Computed values

| formula | space group | theory | result | observed |
|---|---|---|---|---|
| CaIrSn | P4/nmm | r2SCAN meta-GGA | Ca 3d PDOS at EF (states/eV/Ca atom) 0.44; Ir 5d PDOS at EF (states/eV/Ir atom) 0.34; Sn 5s PDOS at EF (states/eV/Sn atom) 0.017; Sn 5p PDOS at EF (states/eV/Sn atom) 0.39 | - |
| CrFeB2 | Amm2 | r2SCAN meta-GGA | density of states at the Fermi level 0.33 per eV per atom | - |
| CsBa2UO5 | Immm | r2SCAN+U shifted to the HSE06 gap | photon energy at which the direct absorption coefficient reaches 1 μm⁻¹ 4.96 eV; calculated E_onset − Eg 1.54 eV; photon energy at which the direct absorption coefficient reaches 10 μm⁻¹ 5.46 eV; absorption coefficient at 589 nm from direct transitions 0.00 per μm; theoretical maximum power conversion efficiency of a 0.5 μm thick solar cell from direct absorption 0.3 % | - |
| Cs2Hg3Sn2S8 | P-1 | r2SCAN+rVV10 | effective mass of electrons at an angle of 7° to the crystallographic b axis 0.23 m_0; electron effective mass at 29° from [111] 0.37 m_0; electron effective mass at 4° from [10−1] 0.53 m_0 | - |
| chalcopyrite copper gallium telluride | I-42d | r2SCAN+rVV10 | bulk/shear modulus ratio 2.04; longitudinal sound velocity vL 3.99 km s⁻¹; transverse elastic wave velocity vt 2.17 km s⁻¹; mean sound velocity vm 2.42 km s⁻¹; ΘD 241 K; minimum lattice thermal conductivity 0.52 W m⁻¹ K⁻¹ | longitudinal speed of sound = 3.817 km/s, transverse speed of sound = 2.12 km/s (by ultrasonic pulses), mean speed of sound = 2.312 km/s (Debye average of the speeds of sound), Debye temperature = 229 K (from elastic constants, from speeds of sound) |
| Ho3Ir4Ge13 | Pm-3n | r2SCAN meta-GGA | calculated density 10.2 g/cm³ | - |
| Ba3Pt2Zn2 | Immm | r2SCAN meta-GGA | ε″ (interband, 0.5 eV) 57; ε″ (interband, 0.75 eV) 28; ε″ (interband, 1 eV) 19; ε″ (interband, 1.25 eV) 20; ε″ (interband, 1.5 eV) 18; ε″ (interband, 2 eV) 15 | - |
| Cu9GaAl2 | P4/mmm | r2SCAN meta-GGA | ΔHf -0.2 eV/atom | - |